1. In4GaAs4Sb in Imm2: SevenNet-l3i5 (machine-learned potential) bulk modulus B0 47 GPa
2. ErTiSi in P4/nmm: r2SCAN+SOC theoretical electronic band gap 0.0 eV
3. LaBi2Sb2 in Cmcm, (010) surface plane, 13.7 Å slab: DFT (PBEsol) nearest-neighbor distance averaged over all atoms 3.264 Å, height difference between the highest and lowest nuclei in the film 10.50 Å, shortest interatomic distance d_min 3.260 Å
4. Hf2Ti4In3 in C2/m, (100) surface, 20.7 Å film: DFT (PBEsol) E_vac − EF 3.9 eV
5. Mn2IrRh2PtGa2 in P-4m2: WC DOS within ~0.4 eV of EF 0.401 states/eV per atom, spin polarization ratio near the Fermi energy 33.11 %, largest on-site spin moment 3.554 Bohr magnetons
6. CsLuTe2 in R-3m, (11-20) surface, 8.8 Å film: r2SCAN+SOC ionisation energy 4.3 eV
7. wolframite InTaO4 in P2/c, Pt substituting for Ta, 12.5% Pt: HSE06 hybrid DFT cell parameter a 4.820 Å, unit-cell parameter b 5.784 Å, cell parameter along the c axis 5.185 Å, ⟨d⟩ from the doped site to its 6 NNs 1.972 Å, per-atom volume change ΔV/V0 -0.201 %
8. IrPTe in P2_13, (001) surface plane, 15.1 Å slab: HISS theoretical direct band gap 1.216 eV
9. Zr2V3Ir in P6_3/mmc, (10-10) surface plane, 13.3 Å slab: HSE06 hybrid DFT DOS within ~0.2 eV of EF 0.765 states/eV per atom
10. L10 CoPt, cadmium incorporated on the cobalt sublattice, 1-in-16 replacement: DFT (PBEsol) substitution energy E_sub 0.3 eV
11. Co4Pt3Ni in Immm: EAM (force field) bulk modulus B0 209 GPa
12. AgSbS2 in P2/c: r2SCAN meta-GGA mean atomic volume 22 A^3/atom; vs measured: AgSbS2 (C2/c): volume = 23.17 Å³/atom (diffraction)
13. Ti3ZnAl in Cmcm: DFT (PBEsol) mean atomic volume 16 A^3/atom
14. Cs2SrMnBr6 in P-3m1, (10-10) surface, 6.7 Å film: r2SCAN meta-GGA electron affinity 2.2 eV
15. Ir4BiAs3S4 in R3: MN15 (remark: doubtful: it includes the strain energy of another functional's geometry) ΔH_mix relative to IrBiS (P213) and IrAsS (P213) 55.09 meV/atom
16. In5P3AsSb in Cm: HSE06 hybrid DFT cell parameter a 14.21 Å, unit-cell parameter b 4.292 Å, cell parameter along the c axis 10.52 Å
17. rock-salt ZrN in Fm-3m, Re substituting for Zr, 1 in 16: DFT-LDA DOS within ~0.4 eV of EF 0.352 states/eV per atom
18. Pt5Zn3 in Cmmm: r2SCAN meta-GGA cell parameter a 7.377 Å, unit-cell parameter b 7.930 Å, cell parameter along the c axis 3.970 Å
19. Hf2CuAgGe4 in P-4m2: AM05 (remark: doubtful: it includes the strain energy of another functional's geometry) ΔH_mix relative to HfCuGe2 (P4/nmm) and HfAgGe2 (P4/nmm) 17.19 meV/atom
20. LaIrAuAl5 in Imm2: OFR2 DOS within ~0.4 eV of EF 0.327 states/eV per atom
21. ScPt7 in Fm-3m, palladium incorporated on the platinum sublattice (next to 10 Pt and 2 Sc), 1-in-28 replacement: optB88-vdW DOS within ~0.4 eV of EF 0.954 states/eV per atom
22. ScZrRuCo in P4mm, (110) surface plane, 6.7 Å slab: DFT (PBEsol) E_vac − EF 4.3 eV
23. Mn3Ge2 in R-3m, (10-11) surface plane, 8.4 Å slab: PBEsol+DMFT theoretical electronic band gap 0.0 eV
24. SO3 in P21/c, V substituting for S, 1 in 8: r2SCAN+D3(BJ) substitution energy E_sub -2.4 eV